Zr2TiN (P63/mmc, #194) (lattice parameters set to Zr2InN values) was studied in DFT (LDA), where its density of states within about 0.2 eV of the Fermi level equals 1.007 states/eV per atom.

Within DFT-PBEsol, Ga2AlN3 (I-4m2, #119) ((001) biaxial strain, ε = +1%) is found to have a computed smallest direct gap of 2.359 eV. In experiments on Ga2AlN3 (alloy, P63mc), the band gap is 4.09 eV (film, photoluminescence peak).

Within non-SCC DFTB (tight binding), w-boron nitride (P63mc, #186) is found to have a hole mass (harmonic mean over directions) of 0.801 m_e.

Within DFT-PBEsol, hexagonal close-packed magnesium metal (under 2 GPa pressure) (remark: doubtful) is found to have a density of states within about 0.2 eV of the Fermi level of 0.359 states/eV per atom.

Within DFT-PBEsol, AlBN2 (P-4m2, #115) is found to have a density of 3.386 g/cm³, a mean distance to the nearest neighbour of 1.693 Å, a mean distance from B to its 4 nearest neighbours of 1.643 Å and a mean distance from Al to its 4 nearest neighbours of 1.843 Å.

Within vdW-DF-cx, fcc copper is found to have a volume of 11.4 Å³/atom. In experiments on it, the volume is 11.81 Å³/atom (diffraction).

Within DFT (LDA), TiGeSb (P4/nmm) is found to have a density of states within about 0.2 eV of the Fermi level of 0.429 states/eV per atom.

Within vdW-DF, 4H-Au (P63/mmc) is found to have a computed band gap of 0.00 eV. Measurements on Au (Fm-3m) find a band gap of 0 eV (a metal, no gap).

CdSnS2 (P-4m2, #115) (lattice parameters set to CdZnS2 values) was studied in rev-vdW-DF2 (remark: doubtful), where its density of states within about 0.2 eV of the Fermi level equals 0.163 states/eV per atom.

Pt7Sb (Fm-3m, #225) was studied in DFT-PBEsol, where its density equals 19.72 g/cm³, its mean distance to the nearest neighbour equals 2.808 Å, its lattice constant a equals 7.943 Å and its mean distance from the Sb site to its 12 nearest neighbours equals 2.808 Å.

Sr2ZnN2 (I4/mmm, #139) was studied in DFT-PBEsol, where its volume equals 18.6 Å³/atom. In the lab, it shows a volume of 19.24 Å³/atom (diffraction).

antifluorite lithium sulphide (Fm-3m, #225) ((111) biaxial strain, ε = +1.2%) was studied in DFT-PBE, where its mean electron effective mass equals 0.40 m_e.